DFT results

orthorhombic Cd3SeTe2 (space group C222), -4.5% biaxial strain in the (100) plane / PBE / average volume per atom: 28.8 A^3/atom
tetragonal NiRuSi4 (space group P4/mmm) / PBEsol / average volume per atom: 13.9 A^3/atom
trigonal Hg5ZnTe6 (space group P31m) / r2SCAN / average volume per atom: 34.3 A^3/atom
cubic HfZrPb2O6 (space group Fm-3m) / PBEsol / average volume per atom: 14.0 A^3/atom
monoclinic Zr3HfO8 (space group C2/m) / PET-MAD-S 1.6 (machine-learned potential) / average volume per atom: 10.9 A^3/atom
ScInAl2O6 (space group R3) / PET-OMAD-S (machine-learned potential) / average volume per atom: 10.0 A^3/atom
zircon-type LuVO4 (space group I41/amd) / PET-OMAD-S (machine-learned potential) / average volume per atom: 12.9 A^3/atom; vs experiment: volume 12.80 Å³/atom (298 K, diffraction)
Cu3Zn2Al5 (space group Cm), -2.4% uniaxial strain along [001] / PET-OMAD-S (machine-learned potential) / average volume per atom: 14.4 A^3/atom
orthorhombic TaIr2RuO8 (space group Cmm2) / PET-OMat-S (machine-learned potential) / average volume per atom: 11.2 A^3/atom
monoclinic As2SeTe2 (space group C2/m) / PBE+D3(BJ) / average volume per atom: 25.6 A^3/atom
trigonal AlYN2 (space group P3m1) / SevenNet-0 (machine-learned potential) / average volume per atom: 14.6 A^3/atom
rhombohedral ZnCdSeTe (space group R3m), +1% uniaxial strain along [1-100] / PET-MAD-S 1.6 (machine-learned potential) / average volume per atom: 28.8 A^3/atom
CrVO4 (space group Cmmm), -2% uniaxial strain along [001] / SevenNet-l3i5 (machine-learned potential) / average volume per atom: 10.2 A^3/atom; vs experiment: unstrained CrVO4 (Cmcm): volume 11.38 Å³/atom (diffraction)
KLaTiO4 (space group P4/nmm), -1% biaxial strain in the (001) plane / PBEsol / average volume per atom: 13.9 A^3/atom; vs experiment: unstrained KLaTiO4 (P4/nmm): volume 14.20 Å³/atom (298 K, diffraction)
trigonal ScGe2SbTe5 (space group P3m1), +1% uniaxial strain along [1-100] / rev-vdW-DF2 / average volume per atom: 29.3 A^3/atom
ZnIn5 (space group R32), +0.5% biaxial strain in the (0001) plane / r2SCAN / average volume per atom: 24.9 A^3/atom